Simulation summary

[r²SCAN+D4] Hg5O4Cl2 (space group P-1): magnetization M = 0.00 μB/atom
[HSE06] HgF (space group I4/mmm): computed electronic band gap = 1.98 eV
[PBE] ErSi (space group Cmcm): density ρ = 7.73 g cm⁻³, decomposition energy (negative if stable) = -81 meV per atom, Fermi-level density of states = 0.50 per eV per atom; vs experiment: density = 7.852 g/cm³ (TlI type, X-ray)
[a constant relaxation time in r²SCAN with spin-orbit coupling] radium barium antimonide RaBa₂Sb₂ (space group P3̄m1), temperature: 300, doping: 20: CRTA Seebeck coefficient α at an n-type carrier density of 10²⁰ cm⁻³ and 300 K = -85 μV/K, constant-relaxation-time thermoelectric power for 10²⁰ holes/cm³ at 300 K = 84 μV/K
[r²SCAN+U+rVV10] molybdenum(V) chloride (MoCl₅) (space group Pnna): formation energy per atom = -0.88 eV per atom; vs experiment: MoCl5 (C2/m): formation enthalpy = -527 kJ/mol (298 K)
[r²SCAN+rVV10] BaNiF4 (space group Cmc21): density ρ = 5.33 g cm⁻³, decomposition energy (negative if stable) = 6 meV per atom, crystal binding energy relative to isolated atoms = 5.06 eV per atom
[r²SCAN+rVV10] Na₂ZnGeS₄ (space group Pc): formation energy per atom = -0.97 eV per atom
[r2SCAN] KMn₂AsTe (space group I4mm): volume per atom = 26.7 Å³ per atom
[PBE] delta′-dititanium nitride: formation energy per atom = -1.30 eV per atom; vs experiment: Ti2N (P42/mnm): formation enthalpy = -397.4 kJ/mol (handbook value quoted as experimental)
[a test of r²SCAN's magnetic order (no splitting calculated)] sodium copper manganese sulfide NaCuMnS₂ (space group P3m1): HSE06 mean altermagnetic band splitting = 0.000 eV
[HSE06] PbMgF6 (space group R3): computed smallest direct band-gap energy Eg,dir = 5.35 eV
[PBE] lithium barium indium phosphide LiBaInP₂ (space group Pmc2₁): density ρ = 4.40 g cm⁻³, decomposition energy (negative if stable) = -12 meV per atom, crystal binding energy relative to isolated atoms = 3.30 eV per atom
[PBE] chromium titanium vanadium nitride CrTiV₃N₅ (space group Imm2): density ρ = 6.16 g cm⁻³, decomposition energy (negative if stable) = 30 meV per atom, crystal binding energy relative to isolated atoms = 6.31 eV per atom, Fermi-level density of states = 0.12 per eV per atom
[r2SCAN] sodium calcium bismuth oxide Na₃CaBiO₅ (space group P1̄): formation energy per atom = -1.88 eV per atom
[G₀W₀@r²SCAN] potassium metatitanate (K₂TiO₃) (space group Cmcm): minimum direct gap from r²SCAN-based G₀W₀ = 6.17 eV, ΔEg (direct minus fundamental, G0W0 from r²SCAN) = 0.00 eV
[r²SCAN linear response, Monte Carlo] Sr₂FeO₃F (space group P4/mmm): T_N (linear response) = 655 K; vs experiment: Sr2FeO3F (K2NiF4 type): Néel temperature = 358 K